{"compound": "NaLiSc2Te4", "space_group": "P4/mmm, no. 123", "method": "AM05", "min. optical phonon freq. at Γ (imag. as negative) [cm⁻¹]": -39.50}
{"compound": "rosiaite (lead metaantimonate)", "system": "+0.8% (10-10) biaxial strain", "method": "PBEsol", "min. optical phonon freq. at Γ (imag. as negative) [cm⁻¹]": 68.83, "average electronic part of the relative permittivity": 4.543, "mean long-wavelength refractive index": 2.131, "lab value": "unstrained PbSb2O6 (P-31m): refractive index = 2.092 (at 589 nm, in the basal plane, immersion in Cargille liquids)"}
{"compound": "V2CN", "space_group": "P4/mmm, no. 123", "system": "-2.4% (110) biaxial strain", "method": "PET-OMat-S (machine-learned potential)", "min. optical phonon freq. at Γ (imag. as negative) [cm⁻¹]": -71.85}
{"compound": "Mg2CdZnS4", "space_group": "I-42m, no. 121", "system": "-2.4% (001) biaxial strain", "method": "PBE", "min. optical phonon freq. at Γ (imag. as negative) [cm⁻¹]": 75.02, "average electronic part of the relative permittivity": 4.922, "mean long-wavelength refractive index": 2.219, "extraordinary minus ordinary refractive index": -0.012}